First-principles data

A15 V3Si in Pm-3n / r²SCAN+rVV10 / heat of formation: -0.5 eV per atom [experiment: formation enthalpy = -154.9 kJ/mol, or -0.4014 eV/atom (cubic)]
trigonal Cu3Mg(OH)6Cl2 in P-3m1 / rVV10 / magnetization M: 0.1 μB/atom
SbO2 in Pna21 / r²SCAN+D4 / cell parameter a: 5.438 Å / unit-cell parameter b: 4.819 Å / lattice parameter c: 11.809 Å [experiment: a = 5.434, b = 4.809, c = 11.779 Å (diffraction, on the paper's own axes)]
rhombohedral LuCo3 in R-3m / revPBE / heat of formation: -0.2 eV per atom